DFT results

At the TPSS level, Al2NP [Pmn21] (biaxially strained by +3% in the (001) plane) shows a calculated smallest direct gap of 0.244 eV.
According to HISS, Ag2SiS3 [Cc] (uniaxial [010] strain of -3%, laterally clamped) has a calculated smallest direct gap of 3.221 eV, an energy relative to the unstrained cell of 6.192 meV/atom and a uniaxial stress, positive in tension of -3.133 GPa.
At the PBEsol level, BaCdO2 [R-3m] (remark: doubtful: two programs disagree under PBEsol) shows a calculated smallest direct gap of 2.150 eV.
At the PBEsol level, LiZnSBr [P3m1] (at the lattice parameters of LiCdSBr) shows a calculated smallest direct gap of 1.782 eV.
According to HISS, Sr2ZrO3F2 [P4/nmm] has a calculated smallest direct gap of 6.437 eV.
At the r2SCAN+D4 level, KSbS2 [C2/c] (+1.5% uniaxial deformation along [010]) shows a calculated smallest direct gap of 1.906 eV. Experiment gives unstrained KSbS2 (C2/c) a band gap of 1.67 eV (polycrystal, 300 K, database entry flagged as not calculated).
At the DD-RSH-CAM level, BaGe2Br6 [C2/m] (on the lattice of PbGe2Br6) shows a calculated smallest direct gap of 4.005 eV.
At the r2SCAN+D3(BJ)-ATM level, MgCd2Zn3Te6 [P3m1] shows a calculated smallest direct gap of 1.385 eV.
According to HSE06, Na4Cu2PSb [Amm2] has a calculated smallest direct gap of 1.349 eV.
According to rMGGAC, CaPb2SnTe4 [P4/mmm] (biaxially strained by -2.4% in the (001) plane) (remark: doubtful: the run may have ended in a false, metastable or unconverged electronic or spin state) has a calculated smallest direct gap of 0.973 eV.
According to PBE0, ordered In0.2Ga0.4Al0.4Sb [R3m] has a calculated smallest direct gap of 1.375 eV.
At the r2SCAN level, FrK4Br5 [Immm] shows a calculated smallest direct gap of 4.698 eV.